Calculated properties

LaY (space group P-6m2) by LDA (remark: without LO-TO splitting) → highest optical phonon frequency at Γ 103 1/cm
zinc-blende SiGe (space group F-43m), -0.75% biaxial strain in the (001) plane by GFN1-xTB (tight binding) (remark: without LO-TO splitting) → highest optical phonon frequency at Γ 338 1/cm; vs observed: Si0.5Ge0.5 (diamond-type random alloy, Fd-3m): highest zone-centre phonon = 490 cm⁻¹ (film, 300 K, Raman scattering)
trigonal CdHgS2 (space group P3m1, No. 156), +1.6% biaxial strain in the (10-10) plane by Stillinger-Weber (force field) (remark: without LO-TO splitting) → highest optical phonon frequency at Γ 365 1/cm
trigonal InGa3Se4 (space group P3m1, No. 156) by PBE+D3(BJ) (remark: without LO-TO splitting) → highest optical phonon frequency at Γ 303 1/cm
tetragonal Al2PAs (space group P-4m2, No. 115), +1% uniaxial strain along [110] by PBEsol (remark: without LO-TO splitting) → highest optical phonon frequency at Γ 434 1/cm
orthorhombic Mg7SSe6 (space group Imm2, No. 44) by MACE-MPA-0 (machine-learned potential) (remark: without LO-TO splitting) → highest optical phonon frequency at Γ 346 1/cm
Cs2YAgF6 (space group Fm-3m), +1.5% biaxial strain in the (110) plane by r2SCAN (remark: without LO-TO splitting) → highest optical phonon frequency at Γ 488 1/cm
hexagonal LaRu3Si2 (space group P6/mmm, No. 191) by CHGNet 0.3.0 (machine-learned potential) (remark: without LO-TO splitting) → highest optical phonon frequency at Γ 334 1/cm
orthorhombic MgFeF4 (space group Cmmm, No. 65), -0.75% uniaxial strain along [001] by PET-OMat-S (machine-learned potential) (remark: without LO-TO splitting) → highest optical phonon frequency at Γ 483 1/cm
tetragonal KAlTe2 (space group I4/mcm, No. 140) by PBEsol (remark: without LO-TO splitting) → highest optical phonon frequency at Γ 336 1/cm
orthorhombic Cd2Be2S3Se (space group Pmm2, No. 25) by PET-MAD-S 1.6+D3(BJ) (machine-learned potential) (remark: without LO-TO splitting) → highest optical phonon frequency at Γ 577 1/cm
MoTe2, sheet, +1.6% uniaxial strain in its plane, at right angles to a shortest lattice vector, other dimensions held by CHGNet 0.3.0+D3(BJ) (machine-learned potential) (remark: without LO-TO splitting) → highest optical phonon frequency at Γ 254 1/cm
wurtzite boron phosphide, at 10 GPa by PET-MAD-S 1.6 (machine-learned potential) (remark: without LO-TO splitting) → highest optical phonon frequency at Γ 859 1/cm; vs observed: BP (zinc blende, F-43m) at ambient pressure: highest zone-centre phonon = 794 cm⁻¹ (300 K, Raman scattering)
rhombohedral TiSn3S8 (space group R-3m, No. 166) by SevenNet-l3i5 (machine-learned potential) (remark: without LO-TO splitting) → highest optical phonon frequency at Γ 299 1/cm
hexagonal Sc2AgGeN4 (space group P-6m2, No. 187) by PET-MAD-S 1.6 (machine-learned potential) (remark: without LO-TO splitting) → highest optical phonon frequency at Γ 603 1/cm
WSSe, ultrathin sheet, +1.5% biaxial strain in its plane by Stillinger-Weber (force field) (remark: without LO-TO splitting) → highest optical phonon frequency at Γ 483 1/cm
trigonal Sr3CaNb2O9 (space group P-3m1, No. 164) by PBE (remark: without LO-TO splitting) → highest optical phonon frequency at Γ 833 1/cm
rhombohedral Sn2Si3C5 (space group R3m, No. 160) by MACE-MPA-0 (machine-learned potential) (remark: without LO-TO splitting) → highest optical phonon frequency at Γ 784 1/cm
AgAuO (space group Cmme) by PBEsol (remark: without LO-TO splitting) → highest optical phonon frequency at Γ 593 1/cm
orthorhombic Ge2Si (space group Imm2, No. 44), at 8 GPa by GFN1-xTB (tight binding) (remark: without LO-TO splitting) → highest optical phonon frequency at Γ 382 1/cm
SrCaPI (space group P4/mmm) by PET-MAD-S 1.6 (machine-learned potential) (remark: without LO-TO splitting) → highest optical phonon frequency at Γ 211 1/cm
trigonal palladium ditelluride (space group P-3m1, No. 164) by r2SCAN+rVV10 (remark: without LO-TO splitting) → highest optical phonon frequency at Γ 181 1/cm
trigonal HfTiS4 (space group P-3m1, No. 164) by MACE-MPA-0+D3(BJ) (machine-learned potential) (remark: without LO-TO splitting) → highest optical phonon frequency at Γ 350 1/cm
MgCd2SeTe2 (space group P3m1) by PBEsol (remark: without LO-TO splitting) → highest optical phonon frequency at Γ 246 1/cm